{"compound": "tetragonal BiCu2F8Na", "space_group": "I422", "method": "r²SCAN+U", "D_calc [g/cc]": 5.53, "E_hull (compound itself excluded from the hull) [meV atom⁻¹]": -8}
{"compound": "chalcopyrite AuInTe2", "method": "r²SCAN+rVV10", "D_calc [g/cc]": 7.18, "E_hull (compound itself excluded from the hull) [meV atom⁻¹]": 41, "atomisation energy per atom [eV per atom]": 3.11}
{"compound": "tetragonal AsB2Ta5", "space_group": "I4/mcm", "method": "DFT (r2SCAN)", "G [GPa]": 168.2, "Young's modulus [GPa]": 414}
{"compound": "trigonal Na3Os5Pb2", "space_group": "P-3m1", "method": "DFT (r2SCAN)", "E_hull (compound itself excluded from the hull) [meV atom⁻¹]": 103, "atomisation energy per atom [eV per atom]": 4.97, "electronic density of states at the Fermi level N(E_F) [per eV per atom]": 0.58}
{"compound": "tetragonal AsLa5Ni2", "space_group": "P4/mmm", "method": "DFT (r2SCAN)", "average volume per atom [Å³ per atom]": 29}
{"compound": "Sc2Fe3Si", "space_group": "P63/mmc", "method": "DFT (PBEsol)", "G [GPa]": 90, "Young's modulus [GPa]": 225}
{"compound": "orthorhombic BiS2 (bismuth disulfide)", "space_group": "Cmc21", "method": "hybrid DFT (HSE06)", "computed energy gap [eV]": 1.5, "expt.": "BiS2 (C2/m): optical gap = 1.1 eV (at an unstated temperature, by UV-Vis-NIR spectroscopy)"}
{"compound": "trigonal Mg5Se3", "space_group": "P3", "method": "r²SCAN+rVV10", "D_calc [g/cc]": 3.49, "E_hull (compound itself excluded from the hull) [meV atom⁻¹]": 49, "atomisation energy per atom [eV per atom]": 3.20, "electronic density of states at the Fermi level N(E_F) [per eV per atom]": 0.11}
{"compound": "monoclinic VMoO5 (vanadyl molybdate)", "space_group": "Cc", "method": "r²SCAN+U", "computed energy gap [eV]": 1.9, "expt.": "VMoO5 (P4/n): optical gap = 0.9 eV (direct allowed extrapolation, lower of two edges, photoacoustic spectroscopy)"}
{"compound": "tetragonal AlMn2Ru2(110) surface", "space_group": "I4/mmm", "method": "DFT (r2SCAN)", "surface energy [J/m^2]": 2.2}
{"compound": "ZnMnO2", "space_group": "P3m1", "method": "DFT (r2SCAN)", "D_calc [g/cc]": 5.11, "E_hull (compound itself excluded from the hull) [meV atom⁻¹]": 21, "atomisation energy per atom [eV per atom]": 4.35}
{"compound": "orthorhombic LiMnOs3", "space_group": "Pbcm", "method": "DFT (r2SCAN)", "formation enthalpy [eV per atom]": 0.0}
{"compound": "monoclinic S (sulfur)", "space_group": "P2/c", "system": "NSP calculation", "method": "r²SCAN+rVV10", "average volume per atom [Å³ per atom]": 28, "expt.": "S (Fddd): volume = 25.76 Å³/atom (298 K, diffraction)"}
{"compound": "monoclinic S12Sb2Sc2Ti3(001) surface", "space_group": "C2/m", "method": "r²SCAN+rVV10", "surface energy [J/m^2]": 0.2}
{"compound": "orthorhombic NO2Zr6(112) surface", "space_group": "Pnnm", "method": "DFT (r2SCAN)", "surface energy [J/m^2]": 1.8}
{"compound": "monoclinic CrNbO6Y", "space_group": "Pc", "method": "r²SCAN+U", "formation enthalpy [eV per atom]": -3.0}